SrMg6In2 (P4/mmm); r2SCAN meta-GGA; volume 25.7 Å³ per atom
TaPt2Ni (#22); DFT (PBEsol); volume 14.3 Å³ per atom
LiCNS (Pnma); r2SCAN meta-GGA; volume 15.1 Å³ per atom
hexagonal Gd2O3 (#164); PET-OMat-S+D3(BJ) (machine-learned potential); volume 14.1 Å³ per atom [observed: Gd2O3 (Ia-3): volume 15.70 Å³/atom (diffraction)]
Sr2Ni3 (#164); r2SCAN+rVV10; volume 24.6 Å³ per atom
Co4Pd5Ni4 (#87); EAM (force field); volume 12.7 Å³ per atom
Cr3PtAu4 (Cmmm); r2SCAN meta-GGA (remark: not the ground state); volume 16.6 Å³ per atom
Ba2Pb2TaNb3O12 (#107); DFT (PBEsol); volume 13.3 Å³ per atom
NbN (#221); MACE-MPA-0 (machine-learned potential); volume 13.1 Å³ per atom [observed: NbN (Fm-3m): volume 10.57 Å³/atom (diffraction)]
Mn3Sb2 (#166); DFT (PBEsol); volume 16.0 Å³ per atom
Pd4Cu3Ga2 (#164); PET-OMat-S (machine-learned potential); volume 13.9 Å³ per atom
W2Ga2Al7 (#12); DFT (PBEsol); volume 15.9 Å³ per atom